DFT results

InGa3Te4 (indium gallium telluride) in No. 156 by PET-MAD-S 1.6+D3(BJ) (machine-learned potential) -> bulk modulus B_0 29 GPa
CdSn2ZnO4 (cadmium tin zinc oxide) in No. 99 by r2SCAN+rVV10 -> computed energy gap 0.8 eV
FeNi3 intermetallic in No. 47 by SevenNet-0 (machine-learned potential) -> cell volume per atom 11 Å^3/atom [experiment: FeNi3 (Pm-3m): volume = 11.14 Å³/atom (diffraction)]
PbSeO3, sheet, -1.5% biaxial strain in its plane by PBE -> ionisation energy 5.6 eV
hcp Ru in No. 194, (11-20)-plane biaxial strain: -1.2% by WC -> density of states N(E) averaged over approximately E_F ± 0.2 eV 0.788 states/eV per atom, average Fermi velocity 6.614 10⁵ m/s, strain energy E_s 9.191 meV per atom, direction-averaged in-plane stress σ_ip (positive for tension) -9.256 GPa
Cd2Mg6S5Se3 in No. 156, (0001)-plane biaxial strain: +1.5% by PBE+D3(BJ) -> hole effective mass (harmonic mean over directions) 0.458 m0
Ag2Ga2SeTe3 in No. 25, P = 4.5 GPa by r²SCAN -> cell length a 3.920 Å, cell parameter along the b axis 5.636 Å, cell parameter along the c axis 8.087 Å, density ρ 7.593 g/cm³, average nearest-neighbor distance 2.746 Å, ⟨d⟩ from the Ag site to its 6 NNs 2.868 Å
In2GaAlO6 in R3 by PBEsol -> cell volume per atom 11 Å^3/atom